{"compound": "β-brass (CuZn)", "experiment": "formation enthalpy = -23.9 kJ/mol", "method": "PBE+D3(BJ)", "remark": "doubtful: it includes the strain energy of another functional's geometry", "ΔEf [eV per atom]": -0.10}
{"compound": "Sc2SeTe2", "space_group": "No. 166", "method": "r2SCAN+rVV10", "remark": "doubtful: the gap is so narrow that the bands may be crossed or inverted", "computed direct gap Eg,dir [eV]": 1.020}
{"compound": "Sn3MoS2Se6", "space_group": "No. 156", "method": "LDA (VWN)", "average DOS within approximately ±0.4 eV of the Fermi level [states/eV per atom]": 0.428}
{"compound": "Fe8PtNi3", "space_group": "No. 164", "system": "-0.75% [0001] uniaxial strain", "method": "EAM (force field)", "average volume per atom [Å^3/atom]": 11.6}
{"compound": "Mo3ReS8", "space_group": "No. 187", "method": "optB88-vdW", "average DOS within approximately ±0.4 eV of the Fermi level [states/eV per atom]": 0.281}
{"compound": "In2AlAs3", "space_group": "No. 6", "method": "MACE-MPA-0 (machine-learned potential)", "Debye temperature from elastic wave velocities [K]": 246.3}
{"compound": "RbMgF3", "space_group": "No. 221", "method": "DFT-LDA", "density [g cm⁻³]": 4.394, "average nearest-neighbor distance [angstrom]": 2.155, "lattice constant a [angstrom]": 3.979, "mean bond length between the Mg site and its 6 nearest neighbours [angstrom]": 1.990}
{"compound": "Sc3Ga5BAl3N12", "space_group": "No. 157", "system": "under biaxial strain of -1% in the (10-10) plane", "method": "DFT (PBEsol)", "average volume per atom [Å^3/atom]": 11.1}
{"compound": "Pb2ZrTiO6", "space_group": "Amm2", "system": "+1% uniaxial strain along [100]", "method": "DFT-LDA", "remark": "doubtful", "electron effective mass m* [m0]": 0.45}
{"compound": "TaW", "space_group": "No. 65", "system": "+2.4% (001) biaxial strain, out-of-plane dimension fixed", "method": "EAM (force field)", "lowest q = 0 optical phonon frequency ν_opt (minus sign if imaginary) [cm^-1]": 99.59}
{"compound": "Ga2AlB3N6", "space_group": "R3", "system": "at 6 GPa", "method": "rev-vdW-DF2", "remark": "doubtful: the result may have an error that comes from the set-up or the analysis", "hole effective mass (harmonic mean over directions) [m0]": 0.930}
{"compound": "SiO2", "space_group": "No. 180", "system": "+3% strain along [0001], no Poisson relaxation", "method": "DFT (PBEsol)", "remark": "doubtful", "hole effective mass (harmonic mean over directions) [m0]": 2.557}
{"compound": "GeSn2", "space_group": "No. 164", "system": "at 3 gigapascals", "method": "PET-OMAD-S (machine-learned potential)", "average volume per atom [Å^3/atom]": 28.9}
{"compound": "Be3ZnO4", "space_group": "I-42m", "method": "MACE-MPA-0 (machine-learned potential)", "c44 [GPa]": 143.8, "Poisson's ratio (Voigt–Reuss–Hill average)": 0.262, "longitudinal sound velocity vl (polycrystalline) [km/s]": 8.918, "shear sound speed (polycrystalline) [km/s]": 5.063, "Debye temperature from elastic wave velocities [K]": 832.0}
{"compound": "Fe2GeS4", "space_group": "No. 227", "system": "under biaxial strain of +1.6% in the (001) plane", "method": "DFT (PBEsol)", "average volume per atom [Å^3/atom]": 16.2}
{"compound": "La2O3", "space_group": "No. 164", "system": "same cell size and shape as Y2O3", "experiment": "La2O3 (phase not stated): static permittivity = 30 (gate dielectric material)", "method": "DFT (PBE)", "ε(0)": 16.4}
{"compound": "KSnP", "space_group": "P63mc", "method": "r2SCAN meta-GGA", "remark": "doubtful", "electron effective mass m* [m0]": 0.34}
{"compound": "W3Al5", "space_group": "Pmmm", "system": "on the lattice of Ta3Al5", "method": "LAK", "average DOS within approximately ±0.2 eV of the Fermi level [states/eV per atom]": 0.634}
{"compound": "Mn2AlGa2", "space_group": "No. 65", "method": "DFT (PBEsol)", "average DOS within approximately ±0.2 eV of the Fermi level [states/eV per atom]": 0.623, "spin polarization near EF [%]": -28.11, "max. atomic spin moment ms [Bohr magnetons]": 2.481}
{"compound": "MgCo2O4", "space_group": "Pmmn", "method": "DFT (PBE)", "lattice constant a [angstrom]": 5.627, "unit-cell parameter b [angstrom]": 9.983, "unit-cell edge length c [angstrom]": 4.875, "density [g cm⁻³]": 5.000, "average nearest-neighbor distance [angstrom]": 1.927, "shortest interatomic distance involving Co [angstrom]": 1.894}
{"compound": "In5AlP6", "space_group": "P3m1", "method": "PET-MAD-S 1.6 (machine-learned potential)", "c44 [GPa]": 27.13, "Poisson's ratio (Voigt–Reuss–Hill average)": 0.292, "estimated Vickers hardness (empirical correlation) [GPa]": 4.918, "longitudinal sound velocity vl (polycrystalline) [km/s]": 5.027, "shear sound speed (polycrystalline) [km/s]": 2.725, "Debye temperature from elastic wave velocities [K]": 310.3}
{"compound": "Ga3P2As", "space_group": "No. 9", "system": "under biaxial strain of -2% in the (001) plane", "method": "DFT (PBE)", "computed E_gap [eV]": 1.14}
{"compound": "KTaO3", "space_group": "No. 221", "experiment": "volume = 12.69 Å³/atom (298 K, diffraction)", "method": "PW91", "average volume per atom [Å^3/atom]": 13.0}
{"compound": "GaAl6P7", "space_group": "Cm", "method": "MACE-MPA-0+D3(BJ) (machine-learned potential)", "Debye temperature from elastic wave velocities [K]": 494.8}
{"compound": "Ti2Nb2CN3", "space_group": "No. 47", "system": "-0.5% [010] uniaxial strain", "method": "DFT (PBEsol)", "average volume per atom [Å^3/atom]": 10.1}
{"compound": "BaLa2TiO6", "space_group": "No. 155", "system": "at 8 gigapascals", "method": "r2SCAN meta-GGA", "average volume per atom [Å^3/atom]": 16.2}
{"compound": "Li3V6O13", "space_group": "No. 12", "method": "PBE+U", "ΔEf [eV per atom]": -2.42}
{"compound": "zinc-blende BP", "space_group": "No. 216", "experiment": "a = 4.538 Å (sphalerite, 298 K, low-temperature form), density = 2.89 g/cm³ (sphalerite, 300 K, pycnometry)", "method": "DFT (PBE)", "lattice constant a [angstrom]": 4.549, "density [g cm⁻³]": 2.948, "average nearest-neighbor distance [angstrom]": 1.970, "shortest interatomic distance involving B [angstrom]": 1.970}
{"compound": "delta′-NbN", "space_group": "No. 194", "system": "+1.6% [0001] uniaxial strain", "method": "DFT (PBEsol)", "average DOS within approximately ±0.2 eV of the Fermi level [states/eV per atom]": 0.196, "mean carrier speed at the Fermi energy [10⁵ m/s]": 4.458, "energy relative to the unstrained structure [meV/atom]": 4.653, "σ_uniaxial (tensile > 0) [GPa]": 9.112}
{"compound": "LaFeGe", "space_group": "P-62m", "method": "r2SCAN meta-GGA", "average volume per atom [Å^3/atom]": 22.3}
{"compound": "HfW2MoN4", "space_group": "No. 164", "system": "under biaxial strain of -1.5% in the (10-10) plane", "method": "MACE-MPA-0 (machine-learned potential)", "average volume per atom [Å^3/atom]": 10.4}
{"compound": "AgAu2Sn", "space_group": "No. 160", "method": "SevenNet-l3i5 (machine-learned potential)", "ΔEf [eV per atom]": -0.02}